First-principles data

* SiCl2 (Pnma): GW (G0W0@HSE06) calculated band gap 4.24 eV
* ordered In₀.₅Ga₀.₅BN₂ (I4̄2m, #121), ε_[001] = +1.6%, uniaxial: DD-PBE0 calculated band gap 3.07 eV
* LaSc₂Ga₂ intermetallic (I4/mmm, #139): HSEsol calculated band gap 0.00 eV
* IrGa intermetallic (P6₃/mmc, #194): HSE03 calculated band gap 0.00 eV
* Li5Pd (P-62m): HSE03 calculated band gap 0.00 eV
* scandium gold germanide ScAuGe (F4̄3m, #216), ε_[111] = +0.8%, uniaxial: evGW0@r²SCAN calculated band gap 0.38 eV
* strontium iridium cadmium silicide Sr₂Ir₂CdSi (P4mm, #99): HSE calculated band gap 0.00 eV
* LiAsN₂ (I4̄2d, #122): r²SCAN calculated band gap 4.04 eV
* titanium tantalum carbide Ti₃TaC₂ (R3̄m, #166): HSE calculated band gap 0.00 eV
* potassium magnesium tin sulfide K₂MgSnS₄ (I4̄2m, #121): GGA-PBEsol calculated band gap 2.43 eV
* Pt₂Au intermetallic (Fd3̄m, #227): PBEsol+SOC calculated band gap 0.00 eV
* Ga₂AlPSb₂ (I4̄m2, #119), cell parameters taken from Ga₂AlAsSb₂: DFT-LDA calculated band gap 0.00 eV
* Cd5HgSe4Te2 (P3m1): TASK calculated band gap 0.64 eV
* Pb₃Hg₃S₄Se₂ (P3m1, #156): B3PW91 calculated band gap 1.21 eV
* Sb2SnSe5 (P1), -2.4% biaxial strain in the (001) plane: evGW@r²SCAN calculated band gap 2.49 eV
* TiTaPtAl₃ intermetallic (Amm2, #38): r²SCAN calculated band gap 0.00 eV
* BeAg₂GeTe₃Se (P1, #1): HSE calculated band gap 1.23 eV
* B₂NP (P4̄m2, #115), (110) biaxial strain, ε = +3%: GW (G0W0@r²SCAN) calculated band gap 1.92 eV
* ZnTe (F-43m), +3% shear strain between [001] and [110]: DD-r²SCANH calculated band gap 2.39 eV; vs experiment: unstrained ZnTe (cubic, F-43m): band gap 2.26 eV (300 K)
* Ca4ZnO5 (I4), +1.8% shear strain between [001] and [110]: HISS calculated band gap 5.86 eV
* NaGaSe2O8 (C2/m): HSE calculated band gap 4.85 eV
* Cu2Zn3O5 (R3m): r²SCAN calculated band gap 0.00 eV
* calcium silver zinc phosphide Ca₃Ag₂Zn₂P₄ (P3̄m1, #164): WC calculated band gap 0.00 eV
* ordered LaRuSi₀.₂₅Ge₀.₇₅ (I4mm, #107): r²SCAN calculated band gap 0.00 eV
* cesium sodium rhodium chloride CsNa₂RhCl₆ (R3̄, #148), under 2 GPa: r²SCAN calculated band gap 2.33 eV
* B₂Al₄AsSb₅ (P3m1, #156): HSE calculated band gap 0.38 eV
* strontium lanthanum zirconium oxide SrLaZr₂O₆ (I4̄2m, #121): HSE calculated band gap 0.00 eV
* Ir2PdGa3 (P4/mmm): SCAN calculated band gap 0.00 eV
* Mg₃NSb (Pm3̄m, #221), under 4 GPa: HSE calculated band gap 1.50 eV; vs experiment: Mg3NSb (Pm-3m): smallest direct gap 1.3 eV (film, 295 K, optical absorption onset)
* scandium niobate (C2/m, #12), cell parameters taken from AlNbO₄: HISS calculated band gap 6.02 eV; vs experiment: unstrained ScNbO4 (monoclinic wolframite-type, P2/c): band gap 4.8 eV (powder, UV-vis diffuse reflectance)
* BaZnGeSi2 (I-4m2): r²SCAN calculated band gap 0.00 eV
* RaPtBr6 (R-3m): optB86b-vdW calculated band gap 0.63 eV